Simulation summary

At the PBEsol level, Al<sub>4</sub>P<sub>2</sub>BiAs in I-4, #82 shows a volume per atom of 23.4 Å3/atom. At the HSE06 level, GaB<sub>4</sub>As<sub>4</sub>Sb in I-4, #82 shows a volume per atom of 16.0 Å3/atom. At the SevenNet-l3i5 (machine-learned potential) level, ordered NaTa<sub>0.75</sub>Nb<sub>0.25</sub>Se<sub>1.5</sub>Te<sub>0.5</sub> in Cm, #8 shows a volume per atom of 22.1 Å3/atom. According to r²SCAN, BaLaNi2As2 in P-3m1 has a volume per atom of 22.2 Å3/atom. At the r²SCAN level, La<sub>6</sub>NiSn<sub>2</sub> in Fm-3m, #225 shows a volume per atom of 31.1 Å3/atom. According to PBEsol, Ag<sub>6</sub>SnBi in P4/mmm, #123 has a volume per atom of 18.9 Å3/atom. According to PBEsol, zinc tantalate in P4<sub>2</sub>/mnm, #136 has a volume per atom of 11.5 Å3/atom. In the lab, ZnTa2O6 (Pbcn) shows a volume of 11.32 Å³/atom (diffraction). According to BEEF-vdW, Mn<sub>4</sub>C in Pm-3m, #221 has a volume per atom of 11.6 Å3/atom. According to PBEsol, Ba<sub>2</sub>SrBi<sub>2</sub> in P-3m1, #164 has a volume per atom of 43.0 Å3/atom. According to r²SCAN, MgHf<sub>2</sub>Zr<sub>2</sub>N<sub>5</sub> in Cm, #8 has a volume per atom of 11.5 Å3/atom. At the r2SCAN+SOC level, TaW<sub>2</sub>Mo<sub>2</sub> in R-3m, #166 shows a volume per atom of 16.2 Å3/atom. According to r²SCAN, ordered La<sub>2</sub>Hf<sub>0.5</sub>Zr<sub>0.5</sub>RuAs<sub>2</sub>O<sub>2</sub> in I-42m, #121 has a volume per atom of 19.4 Å3/atom. At the SevenNet-0 (machine-learned potential) level, MnVCo<sub>4</sub>Sn<sub>6</sub> in Immm, #71 shows a volume per atom of 18.1 Å3/atom. According to PBEsol, Zr<sub>5</sub>Te<sub>2</sub>S<sub>2</sub> in C2/m, #12 has a volume per atom of 21.7 Å3/atom. At the SevenNet-l3i5 (machine-learned potential) level, AuCu<sub>2</sub>NiSn<sub>2</sub> in C2/m, #12 shows a volume per atom of 16.7 Å3/atom. At the SevenNet-l3i5 (machine-learned potential) level, LiCu<sub>2</sub>AgO<sub>4</sub> in Pmm2, #25 shows a volume per atom of 11.7 Å3/atom. According to PBEsol, BaAu in Pnma, #62 has a volume per atom of 31.8 Å3/atom. In experiments on it, the volume is 32.83 Å³/atom (diffraction). At the PBEsol level, Cd2Sn2P3Sb in C2 shows a volume per atom of 27.0 Å3/atom. According to r²SCAN, ordered Mg<sub>1.5</sub>Cd<sub>0.5</sub>TaPd<sub>9</sub> in I4mm, #107 has a volume per atom of 15.3 Å3/atom. At the PBEsol level, cadmium(II) oxide in P6<sub>3</sub>/mmc, #194 shows a volume per atom of 15.2 Å3/atom. When CdO (Fm-3m) is measured, the volume is 12.95 Å³/atom (diffraction). At the PBEsol level, Cu<sub>8</sub>GaSi<sub>2</sub> in Immm, #71 shows a volume per atom of 12.2 Å3/atom. At the r²SCAN level, FePd<sub>6</sub>Zn<sub>5</sub> in C2/m, #12 shows a volume per atom of 13.9 Å3/atom. According to MACE-MPA-0 (machine-learned potential), Cs<sub>4</sub>Ta<sub>3</sub>BiO<sub>12</sub> in Im-3m, #229 has a volume per atom of 15.3 Å3/atom. According to SevenNet-l3i5+D3(BJ) (machine-learned potential), BaAg<sub>2</sub>SnS<sub>3</sub>Te in P1, #1 has a volume per atom of 26.0 Å3/atom.